Calculated properties

| Crystal | Space group | System | measured | Theory | Remark | net magnetization [Bohr magnetons per atom] |
|---|---|---|---|---|---|---|
| Cr2O3 | R-3c | +1.2% shear strain between [11-20] and [1-100] | - | LDA | - | 0.0 |
| CoAgIn5Sn | P4mm | at 1.5 GPa | - | r2SCAN | - | 0.1 |
| Ba2CoSO6 | C2 | - | - | PBE+U | - | 0.3 |
| Ti2Ag | P63/mmc | on the lattice of Ti2Ga | - | PBE | - | 0.5 |
| KCr3O8 | C2/m | - | - | LDA | - | 0.2 |
| ordered Ge0.5Si0.5CrS3 | R3, #146 | - | - | HSE06 | not the ground state | 0.6 |
| CrSBr | Pmmn | spins alternating (010) planes | CrSBr (orthorhombic layered van der Waals, Pmmn): saturation moment per atom 0.9167 μB (single crystal, in a saturating field, magnetization) | r2SCAN | - | 0.0 |
| Ag2Mn3NbC | Fd-3m, #227 | - | - | PBE | - | 1.2 |
| Co5CuO6 | P3m1, #156 | P = 8 GPa | - | PBE | - | 1.2 |
| VPt3 | Pm-3m | - | saturation moment per atom 0.025 μB (4.2 K, high-field magnetization to 150 kOe) | r2SCAN | - | 0.3 |
| CrVF6Cl2 | Fm-3m | - | - | LAK | - | 0.3 |
| Eu2Zn2As3 | C2/m | - | - | PBE+U | - | 2.0 |
| MoFeCu2 | Pmmm | - | - | rSCAN | - | 0.0 |
| cubic double perovskite ReCrSr2O6 | - | - | ReCrSr2O6 (Fm-3m): saturation moment per atom 0.129 μB (film, magnetometry) | LDA (VWN) | doubtful | 0.1 |
| CuCrO2 | C2/m | at 20 GPa | - | PBE+U | - | 0.0 |
| Al6Cu2CoMn3 | P2/m, #10 | P = 4.5 GPa | - | PBE | - | 0.5 |
| Co4Nb5P4 | I4/m, #87 | - | - | PBE | - | 0.0 |
| L12 MnNi3 | Pm-3m | +0.5% biaxial strain in the (111) plane | unstrained MnNi3 (Cu3Au type (L1_2), Pm-3m): saturation moment per atom 1.02 μB | r2SCAN | - | 1.4 |
| ordered MnGa0.5Al0.5Sn | P4mm, #99 | in the ferromagnetic phase | - | LAK | - | 1.0 |
| FeMnNa2F6 | P4/mbm, #127 | - | - | PBE+U | - | 0.0 |
| rutile MnO2 | - | (001)-plane biaxial strain: +2.4% | - | HSE06 | - | 0.0 |
| NiPdCo | P3m1, #156 | (11-20)-plane biaxial strain: -1.5% | - | PBEsol | - | 0.9 |
| VAg3Ca2O6 | Fddd, #70 | - | - | PBE+U | - | 0.0 |
| MoCrCN | P3m1, #156 | - | - | HSE06 | - | 0.3 |